First-principles data

At the r2SCAN level, Ba2SrTi3O9 (space group Amm2) shows a theoretical smallest direct gap of 2.832 eV. At the PBEsol level, alpha-AgGaO2 (+1.5% equibiaxial strain in (0001)) shows a theoretical smallest direct gap of 1.837 eV. When unstrained AgGaO2 (Pna21) is measured, the band gap is 2.19 eV (powder). According to DD-PBE0, CaHfSiGeO7 (space group P1) has a theoretical smallest direct gap of 7.604 eV. At the HSE06 level, YZrSbO6 (space group P312) shows a theoretical smallest direct gap of 4.978 eV.